Calculated properties

formula; symmetry; case; theory; remark; calculated E_g [eV]; experiment
wurtzite zinc sulfide; -; +2.4% strain applied along the [11-20] axis; M06-SX; -; 3.5; unstrained ZnS (2H, P63mc): band gap 3.91 eV (2 K, gap at Gamma)
Nb3S5Se; P3m1; -; r2SCAN+rVV10; -; 0.0; -
2H-silicon carbide; P6_3mc; +1.5% [1-100]/[0001] shear strain; r²SCAN; -; 2.6; unstrained SiC (2H, P63mc): band gap 3.33 eV
nickel monosilicide; Pmmn; +4.5% [010]/[100] shear strain; GGA-PBEsol; -; 0.0; unstrained NiSi (Pnma): band gap 0 eV (a metal, no gap)
ScIn2N3; P-3m1; (0001)-plane biaxial strain: -1.5%; HSE; -; 2.3; -
FePdCu2; P4mm; -1% strain applied along the [100] axis; r²SCAN; -; 0.0; -
MgVI4; R-3m; -; GGA-PBEsol; -; 1.1; -
WHfTaC3; Imm2; -; HSEsol; -; 0.0; -
Be2Au; Fd-3m; -; HSE; -; 0.0; -
Ti2Ni3Pd3; C222; -; HISS; -; 0.0; -
CsBe4P3; P4/mmm; +2% uniaxial strain along [100], other dimensions held; DD-r2SCANH; -; 1.6; -
In3Al3Sb2As4; P3m1; at a pressure of 2 GPa; HSE; -; 1.0; -
ordered W0.25Mo0.75S2; P-6m2; +2.25% [1-100]/[0001] shear strain; GFN1-xTB (tight binding); doubtful: it relaxed to a cell whose proportions differ from the given one's by over 8%; 0.7; -
HgGaAlS3Se; P1; -3% biaxial strain in the (010) plane, other dimensions held; MS2; -; 2.1; -
scandium niobate; C2/m; -; evGW0@r2SCAN; -; 5.5; ScNbO4 (monoclinic wolframite-type, P2/c): band gap 4.8 eV (powder, UV-vis diffuse reflectance)
As4Te3SeCl4; P1; -; HSE06+D3(BJ); -; 1.1; -